Computed values

B1 sodium iodide / r2SCAN+rVV10 / static dielectric constant κ: 6; vs lab value: static permittivity = 7.28 (NaCl type)
santarosaite (copper metaborate) / revPBE+D3 / static dielectric constant κ: 8; vs lab value: static permittivity = 5.3 (tetragonal, ceramic, 293 K, terahertz time domain spectroscopy)
BIBO (BiBO) / HSE06+D3 / static dielectric constant κ: 9; vs lab value: static permittivity = 13.8 (α, single crystal, 298 K, eps33 component, constant stress, impedance method)
RbTiO(AsO4) (Pna21) / r2SCANh / static dielectric constant κ: 17
rock-salt barium monoxide (No. 225) / revPBE+D3 / static dielectric constant κ: 84; vs lab value: static permittivity = 34 (rocksalt)
monoclinic zinc tungstate (No. 13) / r2SCAN+D3 / static dielectric constant κ: 17; vs lab value: static permittivity = 15 (microwave permittivity)
orthorhombic strontium azide (No. 70) / DFT (LDA) / static dielectric constant κ: 6; vs lab value: static permittivity = 8.3
hexagonal perovskite Ba₃MgSb₂O₉ / DFT-PBE / static dielectric constant κ: 23; vs lab value: static permittivity = 21.5 (ceramic, at 5.1 GHz)
cubic cerium dioxide / r2SCAN+rVV10 / static dielectric constant κ: 27; vs lab value: static permittivity = 23 (microwave dielectric resonator)
rock-salt PbSe (Fm-3m) / r2SCAN+D4 / static dielectric constant κ: 259; vs lab value: static permittivity = 227 (rock-salt)
cubic yttrium gallium garnet (No. 230) / r2SCAN+D3 / static dielectric constant κ: 12; vs lab value: static permittivity = 12.6 (garnet)
Gd-211 (Gd211) / PBE+D3 / static dielectric constant κ: 23; vs lab value: static permittivity = 16 (ceramic, microwave frequency)